Formula	Symmetry	System	Theory	Result	observed
Sr₂RhH₅	P4/nmm, #129	-	an optimally tuned hybrid (PBE-based)	tuned amount of Fock exchange in the short range 24.4 %; second central moment of the Wannier function used in the tuning procedure 3.40 Å²	-
Rh2MnSi	Fm-3m	-	r²SCAN	mass density 9.12 g/cm^3; energy relative to competing phases -16 meV per atom; E_coh 5.44 eV/atom; electronic DOS g(E_F) 0.27 per eV per atom	-
TlMnBr3	Pnma	-	r2SCAN+U	magnetic moment 0.00 μB per atom	-
CuGeBr3	R-3c	-	vdW-DF-cx	magnetic moment 0.00 μB per atom	-
ScMgGe	P6̄2m, #189	-	r²SCAN	magnetic moment 0.32 μB per atom	-
GaPO₄	Cc, #9	-	r2SCAN0	volume 15.2 Å3/atom	GaPO4 (P3121): volume = 12.74 Å³/atom (293 K, diffraction)
NaWF₆	C2/m, #12	element: K	the filling of voids (a learned potential's choice of filling)	number of K atoms inserted per formula unit 1	-
BaRu₂O₇	C2, #5	-	r2SCAN+rVV10	volume 15.4 Å3/atom	-
TaMnB	Cmcm, #63	-	r²SCAN	magnetic moment 0.00 μB per atom	-
HgMoO4	C2/c	-	r²SCAN	E_form -1.58 eV/atom	-
Ca4GdO(BO3)3	Cm	-	r²SCAN	magnetic moment 0.00 μB per atom	-
RbMgTaO4	P21/m	-	HSE	magnetic moment 0.00 μB per atom	-
BaSi(BO3)2	R-3c	-	r²SCAN	magnetic moment 0.00 μB per atom	-
CaTiF5	C2/c	-	GGA-PBE	mass density 2.82 g/cm^3; energy relative to competing phases 9 meV per atom; E_coh 5.44 eV/atom	-
Cu₂ZnGeSe₄	P4̄2m, #111	-	HSEsol	volume 21.3 Å3/atom	Cu2ZnGeSe4 (I-42m): volume = 21.73 Å³/atom (diffraction)
V₄C₂N	C2/c, #15	-	r²SCAN	E_form -0.81 eV/atom	-
Li₈MgGe	P4/n, #85	-	GGA-PBE	magnetic moment 0.00 μB per atom	-
CoSbAs	P21/c	-	r²SCAN	E_form -0.21 eV/atom	-
Li4SbO5	P-1	-	a learned potential, on a structure that the potential relaxed and DFT didn't	volume of the MLFF-optimized structure without DFT optimization 9.54 Å3/atom; MLFF formation energy E_form of the MLFF-optimised structure without DFT re-optimisation -1.972 eV/atom; energy relative to competing phases from a machine-learning potential, on a geometry optimized with the potential but not with DFT 58 meV per atom	-
ZnSi2S5	C222	-	r²SCAN	computed energy band gap 3.22 eV	-
YMn₂Si₂	I4/mmm, #139	-	r²SCAN	volume 15.8 Å3/atom	-
In2S3	R-3c	-	derived from the RPA on formation and cohesion (on PBEsol's orbitals)	ΔE_f per S atom (RPA) -1.14 eV	-
half-Heusler NaMgP	F4̄3m, #216	-	r²SCAN	mass density 2.05 g/cm^3; energy relative to competing phases 93 meV per atom; E_coh 2.73 eV/atom	-
Ti₂WRu₄Si	P4/mmm, #123	-	r²SCAN	mass density 10.61 g/cm^3; energy relative to competing phases 122 meV per atom; E_coh 6.48 eV/atom; electronic DOS g(E_F) 0.62 per eV per atom	-